## AgZn (space group P4/mmm)
DFT (PBEsol) results
volume: 15.1 Å³/atom
experiment: AgZn (Pm-3m): volume = 15.72 Å³/atom (diffraction)

## ordered MnPS<sub>1.5</sub>Se<sub>1.5</sub> (space group R3), +3% biaxial strain in the (0001) plane
rev-vdW-DF2 results
volume: 22.3 Å³/atom